Formula & Space group & System & Method & Remark & Result & experimental value \\
\hline
cubic Na$_{2}$CdPb & F$\bar{4}$3m & (110) facet, 10.6 Å thick & DFT (LDA) & - & E$_{vac}$ − E$_{F}$ 3.27 eV & - \\
monoclinic ordered In$_{0.4}$Ga$_{0.4}$Al$_{0.2}$P & Cm & neutral interstitial lithium, supercell of 30 atoms & DFT-PBEsol & doubtful & net magnetic moment of the simulation cell (spin only) 0.000 Bohr magnetons; highest spin magnetic moment among all atomic sites 0.000 Bohr magnetons & - \\
monoclinic Mn$_{2}$CoNiP$_{2}$ & P2$_{1}$/m & - & DFT (r2SCAN) & - & net magnetic moment μ 0.95 μ_B/atom & - \\
rhombohedral KCd$_{4}$P$_{3}$ & R$\bar{3}$m & neutral phosphorus vacancy (4-fold site), 32-atom supercell at -3% equibiaxial strain parallel to (0001), pure elements as reservoirs & DFT-PBEsol & - & formation energy E$_{f}$ 1.34 eV & - \\
monoclinic ordered TiSnS$_{2.5}$Te$_{1.5}$ & Pm & - & TPSS & doubtful: the average over energy may be far from the value at the Fermi level itself, and can even change the other way & electronic DOS in a window of about ±0.4 eV centered on the Fermi energy 0.353 states/eV per atom & - \\
monoclinic SnSi$_{2}$ & Cm & carbon at the tin position (site 1 of 4), C doping level: 25% & DFT (r2SCAN) & - & a 17.13 Å; unit-cell parameter b 3.921 Å; unit-cell parameter c 7.919 Å; average distance from the dopant site to its 4 nearest neighbors 2.172 Å; change in average atomic volume -12.75 % & - \\
Nb$_{2}$CP MAX phase & - & sulfur at the phosphorus position, 1 out of 8 & DFT-PBEsol & - & substitution energy -0.15 eV & - \\
cubic ordered Mg$_{0.75}$Zn$_{0.25}$Te & P$\bar{4}$3m & - & DFT-PBE & - & orientationally averaged effective hole mass (harmonic average) 0.347 mₑ; maximum zone-centre vibrational frequency of the computational cell 265.1 cm^-1; formation energy referenced to the F$\bar{4}$3m phases of ZnTe and MgTe 11.23 meV per atom & - \\
TaIrCo2 & P4/mmm & neutral Ir vacancy, 32-atom cell & DFT-PBEsol & - & average outward breathing displacement of the defect's nearest neighbours -0.032 Å; maximum host-atom displacement 0.090 Å & - \\
hexagonal InGaO$_{3}$ & P6$_{3}$/mmc & (10$\bar{1}$0) facet, 5.7 Å thick & DFT (LDA) & - & mean nearest-neighbour distance 1.938 Å; film thickness t from the outermost nuclear positions 4.710 Å; shortest interatomic distance 1.803 Å & - \\
tetragonal CuNiAl$_{2}$ & P4/mmm & - & MACE-MPA-0 (machine-learned potential) & - & formation energy referenced to the Pm$\bar{3}$m phases of NiAl and CuAl -25.48 meV per atom & - \\
dyscrasite (Ag$_{3}$Sb) & Pmm2 & - & DFT-PBE & - & a 3.293 Å; unit-cell parameter b 4.786 Å; unit-cell parameter c 5.115 Å & a = 2.979, b = 4.813, c = 5.215 Å (diffraction, on the paper's own axes) \\
cubic CaMgCr$_{4}$O$_{8}$ & F$\bar{4}$3m & - & MACE-MPA-0 (machine-learned potential) & not the ground state & G$_{Hill}$ 52.23 GPa; VRH-averaged elastic modulus E 140.1 GPa; maximum zone-centre vibrational frequency of the computational cell 591.9 cm^-1; formation energy referenced to the Fd$\bar{3}$m phases of MgCr$_{2}$O$_{4}$ and CaCr$_{2}$O$_{4}$ 16.67 meV per atom; Poisson's ratio (Voigt–Reuss–Hill average) 0.341; longitudinal sound velocity v$_{l}$ (polycrystalline) 7.262 km s⁻¹ & - \\
rhombohedral La$_{2}$IrAgSb$_{2}$ & R3m & (11$\bar{2}$0) facet, 7.1 Å thick & DFT-PBEsol & - & calculated smallest direct gap 0.471 eV & - \\
monoclinic ordered TaAs$_{1.5}$P$_{0.5}$ & Cm & - & DFT-PBE & doubtful: it includes the strain energy of another functional's geometry & ΔH$_{f}$ -0.49 eV per atom & - \\
trigonal Si$_{3}$CGe$_{2}$ & P3m1 & - & DFT-PBEsol & - & volume 17.5 Å3/atom & - \\
monoclinic ordered MoS$_{0.75}$Te$_{1.25}$ & Pm & - & PBE+D3(BJ) & - & a 6.081 Å; unit-cell parameter b 3.337 Å; unit-cell parameter c 12.80 Å; mass density 7.148 g cm⁻³; mean nearest-neighbour distance 2.559 Å; lattice angle β of the conventional cell 91.92 deg & - \\
triclinic ordered In$_{0.5}$Ga$_{0.5}$As & P1 & - & HSE06+D3(BJ) & - & calculated largest eigenvalue gap in the neighborhood of the Fermi level 0.558 eV; calculated energy gap between occupied and unoccupied states 0.558 eV & In0.5Ga0.5As (alloy, F-43m): band gap = 0.72 eV (polycrystal, 300 K, direct, n = 5e16 to 2.5e18 cm-3, photoconductivity) \\
rhombohedral ordered Sn$_{0.5}$Ge$_{0.5}$Se & R3m & - & SevenNet-l3i5 (machine-learned potential) & - & ΔH$_{f}$ -0.33 eV per atom & - \\
B20 PtAl & - & (001) facet, 4.9 Å thick & DFT (r2SCAN) & - & E$_{vac}$ − E$_{F}$ 4.78 eV & - \\
TaNbSe8 & P422 & - & DFT (r2SCAN) & - & ΔH$_{f}$ -0.58 eV per atom & - \\
monoclinic ordered In$_{0.75}$Ga$_{0.25}$As$_{0.5}$Sb$_{0.5}$ & Pm & tellurium at the arsenic position (5-fold site), 1 out of 8 & DFT-PBEsol & - & electronic DOS in a window of about ±0.4 eV centered on the Fermi energy 0.391 states/eV per atom & - \\
In8TeSSe6 & Cm & neutral Te interstitial, 32-atom cell, from the pure elements & r²SCAN+D3(BJ)+SOC & doubtful: it includes the strain energy of another functional's geometry & formation energy E$_{f}$ 1.43 eV & - \\
rhombohedral ordered Mg$_{0.5}$Zn$_{0.5}$O & R$\bar{3}$m & (10$\bar{1}$0) facet, 5.3 Å thick & DFT-PBE & - & VBM depth below vacuum 4.85 eV & - \\
monoclinic TaMoS$_{4}$ & Cm & sheet, number of layers: 2 & PBE+D3(BJ) & - & electronic DOS in a window of about ±0.2 eV centered on the Fermi energy 0.473 states/eV per atom & - \\
2H-silicon carbide & - & (10$\bar{1}$0) facet, 10.7 Å thick hydrogen-passivated film & PBE+D3(BJ) & - & calculated band gap E$_{g}$ 2.76 eV & bulk SiC (2H, P63mc): band gap = 3.2 eV \\
SC16 gallium arsenide & Pa$\bar{3}$ & (001) facet, 7.1 Å thick & DFT (r2SCAN) & - & electron affinity 3.92 eV & GaAs (F-43m): electron affinity = 4.07 eV (300 K) \\
BiSbTe2 & P3m1 & neutral Bi vacancy (site 1 of 3), 36-atom cell & PBE+D3(BJ) & - & average outward breathing displacement of the defect's nearest neighbours -0.036 Å; maximum host-atom displacement 0.240 Å & - \\
tetragonal ordered TiPtSi$_{0.5}$Ge$_{0.5}$ & P$\bar{4}$m2 & neutral platinum on the titanium site (site 1 of 2), 24-atom cell, chemical potentials of the pure elements & DFT (LDA) & - & formation energy E$_{f}$ 3.99 eV & - \\
tetragonal Pt$_{2}$CuAl & P4/mmm & gallium at the platinum position, 1 out of 16 & DFT (LDA) & - & a 3.885 Å; unit-cell parameter c 3.555 Å; average distance from the dopant site to its 12 nearest neighbors 2.674 Å; change in average atomic volume 0.288 % & - \\
tetragonal BaSrBi$_{3}$Sb$_{3}$ & P$\bar{4}$m2 & - & LDA (VWN) & - & electronic DOS in a window of about ±0.4 eV centered on the Fermi energy 0.580 states/eV per atom & - \\
tetragonal ScAu$_{2}$ & I4/mmm & (100) facet, 8.8 Å thick & DFT-PBEsol & - & mean nearest-neighbour distance 2.788 Å; film thickness t from the outermost nuclear positions 6.925 Å; shortest interatomic distance 2.759 Å & - \\